First-principles data

CsLiWO4 in I-4; DFT (LDA); theoretical Eg^dir: 4.829 eV
trigonal CrW₃NbN₅ in P3m1, trigonal, (0001) plane strained biaxially by -0.5%; DFT-PBE; electronic DOS in a window of about ±0.2 eV centered on the Fermi energy: 0.582 states/eV per atom; spin polarization near EF: 25.51 %; energy relative to the unstrained structure: 1.099 meV per atom; direction-averaged in-plane stress σip (positive for tension): -3.434 GPa
w-BN in P63mc; DFT-PBE; atomic volume: 6 Å^3/atom; vs measured: BN (F-43m): volume = 5.91 Å³/atom (diffraction)
rhombohedral Al₂GaLuO₆ in R3, rhombohedral; RPBE; CBM effective mass: 0.36 m_0